Computed values

crystal	symmetry	system	functional	remark	result	expt.
Nd2ZnAl	Fm-3m	-	r2SCAN	4f moments left out	total magnetic moment per atom 0.00 Bohr magnetons per atom	-
tetragonal Ga2RhZn	#102	no spin	r2SCAN	-	volume 17.4 Å³ per atom	-
TlOF	P4/nmm	-	PBE	-	total magnetic moment per atom 0.00 Bohr magnetons per atom	-
orthorhombic VSb (vanadium monoantimonide)	#63	(111) surface plane	r2SCAN	-	work function Φ 4.64 eV	-
monoclinic Cl2HSb	#11	-	r2SCAN+D4	-	total magnetic moment per atom 0.00 Bohr magnetons per atom	-
hexagonal Co4NaS5	#187	-	r2SCAN	-	volume 16.0 Å³ per atom	-
trigonal Au2Eu3Sb4Zn2	#164	-	r2SCAN+rVV10	-	G-modulus 27 GPa; Young modulus 69 GPa	-
orthorhombic CuInSTe	#24	-	HSE06	-	calculated bandgap 0.81 eV	-
monoclinic FO3TaZn	#7	-	r2SCAN+rVV10	-	theoretical density 7.65 g/cc; energy above the convex hull of competing phases 20 meV per atom; crystal binding energy relative to isolated atoms 6.01 eV atom⁻¹	-
orthorhombic BrCoI	#24	-	r2SCANh	-	highest magnetic moment on any atom 2.54 μ_B; saturation magnetisation μ_0M_s 0.00 T; ferromagnetic stabilization energy relative to the lowest competing magnetic order -30 meV per magnetic atom	-
tetragonal TiCl4 (tetrachlorotitanium)	#121	no spin	PBE	-	theoretical density 1.49 g/cc; crystal binding energy relative to isolated atoms 3.86 eV atom⁻¹	TiCl4 (P21/c): density = 2.06 g/cm³ (solid state)
cristobalite-type BAsO4	I-4	-	r2SCAN	-	theoretical density 3.63 g/cc; energy above the convex hull of competing phases -60 meV per atom; crystal binding energy relative to isolated atoms 5.23 eV atom⁻¹	density = 3.64 g/cm³
monoclinic Cl3I3Sc4	#8	gap: HSE06, wavelength: 589, thickness: 500	r2SCAN+rVV10	-	calculated EP at the smallest direct gap 0.16 eV	-
orthorhombic B2C4Ca	#38	-	r2SCAN	-	heat of formation -0.16 eV atom⁻¹	-
tetragonal As2Ir2Th	#129	-	r2SCAN	-	heat of formation -0.86 eV atom⁻¹	-
Na2GeO3	Cmc21	-	r2SCAN	-	theoretical density 3.36 g/cc; energy above the convex hull of competing phases -60 meV per atom; crystal binding energy relative to isolated atoms 4.37 eV atom⁻¹	density = 3.31 g/cm³ (295 K)
CsLiWO4	P63	-	PBE	-	calculated smallest direct band-gap energy Eg,dir 4.87 eV	-
hexagonal AsNaSr	#194	-	r2SCAN	-	theoretical density 3.83 g/cc; crystal binding energy relative to isolated atoms 2.90 eV atom⁻¹	-
rhombohedral AlBe5C3	#166	-	r2SCAN	-	calculated bandgap 0.45 eV	-
orthorhombic BaO6PbTc2	#26	-	r2SCAN	-	total magnetic moment per atom 0.00 Bohr magnetons per atom	-
monoclinic Cs3F5Sn	#7	-	r2SCAN+rVV10	-	heat of formation -2.83 eV atom⁻¹	-
tetragonal O7SSi2	#92	-	r2SCAN	-	ε∞ (r2SCAN) 2.12	-
orthorhombic AlNi4Th	#65	-	r2SCAN	-	theoretical density 9.49 g/cc; energy above the convex hull of competing phases -18 meV per atom; crystal binding energy relative to isolated atoms 5.21 eV atom⁻¹; total DOS at the Fermi energy 0.64 per eV per atom	-
Ca2FeO3Cl	P4/nmm	-	r2SCAN	-	highest magnetic moment on any atom 3.60 μ_B; saturation magnetisation μ_0M_s 0.00 T; ferromagnetic stabilization energy relative to the lowest competing magnetic order -283 meV per magnetic atom	ordered moment = 3.89 μB (for Fe, at 4 K, by neutron diffraction, on a powder)